Computed values

DFT-LDA predicts that ordered In0.5Al0.5BN2 (Pm) has a volume per atom of 9 A^3/atom.
HISS+SOC gives MgZrCuAg (F-43m) (fixed MgZrAuAg cell) a N(E) within ~0.2 eV of EF of 0.406 states/eV per atom and a mean carrier speed at the Fermi energy of 5.530 10⁵ m/s.
PET-OMat-S (machine-learned potential) gives LaCuO3 (R-3c) a volume per atom of 12 A^3/atom. In the lab, it shows a volume of 11.54 Å³/atom (diffraction).
HSE gives Sc2Te2Se (Cc) ([010]–[001] shear strain: +4.5%) a calculated band gap Eg of 1.2 eV.
GGA-PBEsol gives B2NP (Pmn2_1) a volume per atom of 9 A^3/atom.
r²SCAN predicts that BaSi2 (I41/amd) has a N(E) within ~0.2 eV of EF of 0.312 states/eV per atom, a directionally averaged resistivity–mean free path product of 33.43 10⁻¹⁶ Ω m², a ρλ figure of merit for basal-plane transport of 29.51 10⁻¹⁶ Ω m² and a ρλ along the c-axis of 45.53 10⁻¹⁶ Ω m².
r²SCAN gives Cs2PbCl2At2 (I4/mmm) (+1% uniaxial strain along [110]) a lattice constant a of 5.747 angstrom, a cell length c of 19.46 angstrom, a volumetric mass density of 4.982 g/cm3, an avg. NN distance rNN of 3.250 angstrom, a minimum distance from At to its nearest neighbors of 3.288 angstrom and a distance from At to its farthest first-shell neighbor of 3.288 angstrom.
optB86b-vdW predicts that Ni2Al (Cmc2_1) has a N(E) within ~0.2 eV of EF of 0.734 states/eV per atom.
GGA-PBEsol gives AuB (P-3m1) a formation enthalpy of 0.5 eV per atom.
HSE gives ordered In0.2Al0.8P0.8As0.2 (R3m) a formation enthalpy of -0.6 eV per atom.
r²SCAN predicts that Al4NP3 (Cm) has a volumetric mass density of 2.545 g/cm3, an avg. NN distance rNN of 2.138 angstrom, a lattice constant a of 12.20 angstrom, a b lattice parameter of 3.675 angstrom, a cell length c of 6.365 angstrom and a β (conventional cell) of 100.7 degrees.
MACE-MPA-0 (machine-learned potential) predicts that BaPdSnSi2 (I4mm) (+3% shear strain between [001] and [110]) has an E_strain of 2.622 meV per atom and a τ of 1.224 GPa.
GGA-PBEsol gives MgCu2SiSe4 (Pmn2_1) ([010]–[100] shear strain: +2.25%) a lowest zone-center optical phonon frequency (negative if imaginary) of 40.90 cm^-1.
r²SCAN predicts that wurtzite BP (under uniaxial strain of +0.8% in the [0001] direction) (remark: without LO-TO splitting) has a highest Γ-point phonon frequency of 815 cm^-1. Experimentally, unstrained BP (zinc blende, F-43m) has a highest zone-centre phonon of 794 cm⁻¹ (300 K, Raman scattering).
GGA-PBEsol gives LuAlO3 (R-3c) a volume per atom of 10 A^3/atom.
r²SCAN gives GeInF5 (C2/c) an average distance from the In site to its 6 nearest neighbors of 2.088 angstrom.
GGA-PBEsol predicts that Au3TaSe2Te2 (Cmm2) (remark: doubtful) has a direction-averaged optical dielectric constant of 9.653 and a static refractive index n(0) averaged over directions of 3.107.
LC-ωPBE predicts that NaPbIrH6 (F-43m) has a calculated direct band gap of 7.691 eV, a G_Hill of 16.90 GPa, a modulus of elasticity (Hill average) of 45.28 GPa, a C11 of 79.40 GPa, a C12 of 30.92 GPa and a C44 of 13.23 GPa.
PBEsol+D3 gives γ-H4NBr (under uniaxial strain of +0.75% in the [100] direction) a volume per atom of 10 A^3/atom. As measured, unstrained H4NBr (P4/nmm) has a volume of 11.70 Å³/atom (diffraction).
r²SCAN predicts that CuAu2InSb2 (P-4m2) has a calculated band gap Eg of 0.0 eV.
DFT-LDA predicts that BeHg3Se2Te2 (Cmm2) (remark: doubtful: the gap is so narrow that the bands may be crossed or inverted) has a calculated band gap Eg of 0.1 eV.
HSE predicts that ordered SrZn2Al0.5Ga0.5Ge (Amm2) has a calculated band gap Eg of 0.0 eV.
PET-MAD-S 1.6 (machine-learned potential) predicts that L12 Ag3In ([001]–[110] shear strain: +2.25%) has a lowest zone-center optical phonon frequency (negative if imaginary) of 91.60 cm^-1.
AM05 gives Ba2SrTiSn2O9 (P-3m1) a hole conductivity effective mass (directional harmonic mean) of 1.067 m0.